monoclinic Rb$_2$SnTeSe$_2$ in C2/m, monoclinic; HSE06+D3; mean atomic volume: 36.2 Å³/atom
monoclinic Pd$_5$Te$_6$ in C2/m, monoclinic; r²SCAN; mean atomic volume: 23.8 Å³/atom
tetragonal MgPt$_5$Si in P4/mmm, tetragonal; r²SCAN; mean atomic volume: 15.4 Å³/atom
hexagonal SrTa$_4$O$_{11}$ in P6$_3$22, hexagonal; HSE06; mean atomic volume: 13.1 Å³/atom [experiment: volume 13.05 Å³/atom (295 K, diffraction)]
trigonal AlIr$_2$O$_6$ in P321, trigonal; r²SCAN; mean atomic volume: 9.9 Å³/atom
monoclinic Ti$_{15}$Sn$_8$SiO$_{48}$ in C2, monoclinic; r²SCANh; mean atomic volume: 10.6 Å³/atom
monoclinic Cu$_{16}$Cd$_7$CoO$_{32}$ in C2, monoclinic; r²SCAN+U; mean atomic volume: 10.5 Å³/atom
tetragonal MnFe$_2$Co$_3$ in P4/mmm, tetragonal; r²SCAN; mean atomic volume: 11.5 Å³/atom
PdPt2Sb2 in R-3m; r²SCAN+rVV10; mean atomic volume: 19.7 Å³/atom
triclinic Cs$_4$Sc$_4$AsP$_7$S$_{28}$ in P1, triclinic; HSEsol; mean atomic volume: 26.5 Å³/atom
trigonal MnCo$_4$Ge$_6$ in P$\bar{3}$m1, trigonal; r²SCAN; mean atomic volume: 14.0 Å³/atom
trigonal YAuTe$_2$ in P3m1, trigonal; r²SCAN+rVV10; mean atomic volume: 30.4 Å³/atom